First-principles data

| Formula | Space group | System | Theory | Remark | Result | lab value |
|---|---|---|---|---|---|---|
| Ba2SrHf2O7 | I4/mmm | - | HISS+SOC | - | electron effective mass 0.76 m0 | - |
| YNbSi | P4/nmm | - | PET-OMat-S (machine-learned potential) | - | lowest optical phonon frequency at Γ (imaginary shown as negative) 122.5 1/cm | - |
| TaNbTe2 | P-62m | - | r²SCAN | - | crystallographic density Dx 10.20 g/cm3; average nearest-neighbor distance 2.808 Å; a-axis lattice constant 6.363 Å; c 7.368 Å; average distance between Nb and its 6 nearest neighbours 2.810 Å; average distance between Ta and its 6 nearest neighbours 2.808 Å | - |
| Rb2YScSe4 | P2/m | -1.2% uniaxial strain along [001] | GW (G₀W₀@PBEsol) | - | calculated band gap 3.04 eV | - |
| CsSbO2 | C2/c | - | MACE-MPA-0+D3(BJ) (machine-learned potential) | doubtful: it relaxed to a cell whose proportions differ from the given one's by over 8% | volume 23.4 Å³/atom | - |
| BaFeO3 | Pm-3m | - | LDA+U | - | volume 11.7 Å³/atom | BaFeO3 (R3m): volume = 13.08 Å³/atom (293 K, diffraction) |
| In6Te5S | Cm | - | PBEsol+D3(BJ) | - | volume 32.3 Å³/atom | - |
| Cd2SnSiAs4 | I-42m | - | HSE06 | - | volume 26.1 Å³/atom | - |
| Ga4NAs3 | Amm2 | - | r²SCAN+D3(BJ) | - | calculated band gap 0.00 eV | - |
| SrCaO2 | I41/amd | - | r²SCAN+D3(BJ)-ATM | - | volume 15.4 Å³/atom | - |
| Ni3Sn4 | C2/m | +3.6% [010]/[100] shear strain | PBEsol | - | average DOS within approximately ±0.2 eV of the Fermi level 0.411 states/eV per atom; strain energy 3.772 meV atom⁻¹; τ_shear 1.908 GPa | - |
| LiIrS2 | P-3m1 | - | GW (G₀W₀@HSE06) | - | calculated band gap 2.29 eV | - |